Computed values

crystal & space group & case & experiment & theory & result \\
\hline
1T-HfTe₂ & - & - & - & r2SCAN+D3(BJ) & V/N 30.8 Å3/atom \\
VW₂ & P3̄m1, No. 164 & - & - & DFT (PBEsol) & V/N 14.8 Å3/atom \\
Nb2Pt & I4/mcm & at 9 GPa & - & DFT (LDA) & N(E) within ~0.2 eV of E_F 0.953 states/eV per atom \\
Ga₅AlAs₆ & P31m, No. 157 & - & - & AM05 & calculated band-gap energy 0.73 eV \\
BaPbO3 & Imma & - & volume 15.44 Å³/atom (diffraction) & DFT (PBEsol) & V/N 15.7 Å3/atom \\
Pd & - & +1.6% isotropic strain within the (110) plane & - & GFN1-xTB (tight binding) & strain energy per atom 1.639 meV atom⁻¹; half-trace of the in-plane stress tensor (compression negative) 1.546 GPa \\
Sn3Ge8Si & P3m1 & - & - & HISS & V/N 25.0 Å3/atom \\
GeSe₂ & P3₁21, No. 152 & - & - & B1WC & V/N 25.9 Å3/atom \\